First-principles data

Task: estimate the DFT-PBEsol result for AuSr$_{2}$ in Pnnm (under biaxial strain of -1.2% in the (010) plane).
Answer: density of states within about 0.2 eV of the Fermi energy 0.581 states/eV per atom, E$_{strain}$ 0.846 meV atom⁻¹ and average in-plane stress (σ$_{xx}$ + σ$_{yy}$)/2 (tensile > 0) -0.355 GPa

Q: What does HSEsol give for ZnBaGe in P6$_{3}$/mmc (under biaxial strain of +2.4% in the (0001) plane, other dimensions fixed)?
A: The lowest Γ-point phonon frequency excluding acoustic modes (imaginary reported as negative) is 63.94 cm^-1.

Task: estimate the DFT (LDA) result for RhPt3Zn4 in P4/mmm.
Answer: density of states within about 0.2 eV of the Fermi energy 0.206 states/eV per atom

Task: estimate the PET-OMAD-S (machine-learned potential) result for Sn$_{2}$MgS$_{3}$ in I4/mmm.
Answer: ΔH$_{f}$ -0.76 eV per atom

Task: estimate the DFT-r2SCAN result for Mg2YAs2 in P-3m1.
Answer: bulk modulus K 71 GPa

Task: estimate the DFT-PBEsol result for Ga$_{2}$Lu$_{2}$La in Fmmm.
Answer: atomic volume 25.1 Å^3/atom

Q: What does rMS-RPBEl give for Mo$_{5}$V$_{2}$Ta in I4/mmm?
A: The ΔH$_{f}$ is -0.13 eV per atom.

Q: What does DFT-HSE06 give for Ag4AuSn in C2?
A: The lowest Γ-point phonon frequency excluding acoustic modes (imaginary reported as negative) is 56.74 cm^-1.

Q: What does TASK give for ordered Cs$_{0.5}$Rb$_{0.5}$InI$_{2}$ in C2?
A: The hole effective mass (harmonic mean over directions) is 0.745 m0.

Task: estimate the DFT-r2SCAN result for CaVZnF6 in P312 (+3.6% biaxial strain in the (0001) plane).
Answer: lowest Γ-point phonon frequency excluding acoustic modes (imaginary reported as negative) 106.1 cm^-1

Q: What does DFT-PBEsol give for MgTi$_{2}$ in C2/m?
A: The atomic volume is 18.3 Å^3/atom.

Q: What does TASK give for PbK$_{2}$Se$_{2}$ in P$\bar{3}$m1?
A: The computed band-gap energy is 2.17 eV.

Q: What does DFT (LDA) give for rock-salt SrO in Fm$\bar{3}$m (remark: without LO-TO splitting)?
A: The maximum zone-center phonon frequency (no LO-TO splitting) is 232 cm^-1.
In experiments on SrO (Fm-3m), the highest zone-centre phonon is 224.2 cm⁻¹ (TO mode).

Task: estimate the DFT-r2SCAN result for CoCsS$_{2}$ in Immm (under uniaxial strain of -3.6% in the [001] direction, other dimensions fixed).
Answer: computed band-gap energy 0.00 eV

Task: estimate the DFT-HSE06 result for AlMg$_{3}$ScO$_{6}$ in R3m.
Answer: electron effective mass 0.44 m0

Q: What does DFT-HSE06 give for Cd$_{2}$Pd$_{3}$ in I4/mmm?
A: The computed band-gap energy is 0.00 eV.

Task: estimate the r2SCAN+D3(BJ)-ATM result for In$_{2}$Cd$_{3}$Zn$_{2}$S$_{8}$ in F222.
Answer: hole effective mass (harmonic mean over directions) 0.569 m0

Q: What does GFN1-xTB (tight binding) give for ordered Ge$_{0.5}$Si$_{0.5}$C in P$\bar{6}$m2 (remark: doubtful: it relaxed to a cell whose proportions differ from the given one's by over 8%)?
A: The atomic volume is 18.3 Å^3/atom.

Task: estimate the DFT-r2SCAN result for Ni$_{2}$B in I4/mcm (pressurized to 3 GPa).
Answer: density of states within about 0.2 eV of the Fermi energy 0.573 states/eV per atom

Task: estimate the HSE06+D3(BJ) result for CdS in P3$_{2}$21 (remark: doubtful).
Answer: atomic volume 19.5 Å^3/atom
In the lab, CdS (F-43m) shows a volume of 24.81 Å³/atom (diffraction).

Task: estimate the DFT-r2SCAN result for ordered CaMgAu$_{2}$Al$_{0.5}$Ga$_{0.5}$ in C222 (under biaxial strain of -4.5% in the (010) plane).
Answer: lowest Γ-point phonon frequency excluding acoustic modes (imaginary reported as negative) 28.06 cm^-1

Task: estimate the PET-OMAD-S (machine-learned potential) result for ordered Ba$_{0.5}$Sr$_{2.5}$SiO$_{5}$ in Fmm2 (under biaxial strain of -1.2% in the (001) plane).
Answer: E$_{strain}$ 2.084 meV atom⁻¹ and average in-plane stress (σ$_{xx}$ + σ$_{yy}$)/2 (tensile > 0) -1.939 GPa

Task: estimate the DFT-r2SCAN result for ordered ZrTa$_{1.5}$Nb$_{1.5}$O$_{6}$ in P1 (remark: doubtful: two programs disagree under PBEsol).
Answer: electron effective mass 2.56 m0

Task: estimate the WC result for AuCs$_{3}$Br$_{2}$ in I4/mmm.
Answer: electron effective mass 0.51 m0